Compound  Symmetry  Method  Electron-phonon resistivity at 300 K [μΩ-cm]  expt.
hexagonal Zr$_{5}$Ge$_{3}$  P6$_{3}$/mcm  DFT-r2SCAN  44.0  resistivity = 166 μΩ cm
tetragonal Mg$_{2}$AgAu$_{4}$Zn  P4/mmm  DFT-r2SCAN  7.0  -
Fe5B2  Cmmm  DFT-PBEsol  17.0  -
epsilon-ZrH$_{2}$  -  DFT-r2SCAN  15.0  -
tetragonal Fe$_{5}$B$_{3}$  I4/mcm  DFT-PBEsol  45.0  -
HfRuSb  F-43m  PBEsol+SOC  49.0  -
tetragonal ThPd$_{2}$Si$_{2}$  I4/mmm  PBEsol+SOC  18.0  -
tetragonal NbSiAs  P4/nmm  DFT-r2SCAN  41.0  resistivity = 410 μΩ cm (300 K)
cubic Li$_{2}$CdSn  Fm-3m  PBEsol+SOC  20.0  -
TaW  Fd-3m  PBEsol+SOC  6.7  -
tetragonal LaRuSi  P4/nmm  DFT-r2SCAN  54.0  -
hexagonal TbRhSn  P-62m  DFT-r2SCAN  68.0  -
tetragonal HoB$_{2}$C$_{2}$  P4/mbm  DFT-r2SCAN  17.0  -
tetragonal MgAgAu$_{2}$  I4/mmm  DFT-r2SCAN  4.3  -
body-centered cubic Rb  -  DFT-r2SCAN  4.9  resistivity = 12.5 μΩ cm (bcc, 293.15 K)
TiCoGa5  P4/mmm  DFT-r2SCAN  19.0  -